DFT results

HfSe<sub>3</sub> (P2<sub>1</sub>/m), +2% strain applied along the [100] axis; HSE06+D3; computed band gap: 1.09 eV; vs measured: unstrained HfSe3 (P21/m): band gap 1.02 eV
SnSb<sub>2</sub>Te<sub>4</sub> (R-3m); HSE06; computed band gap: 0.50 eV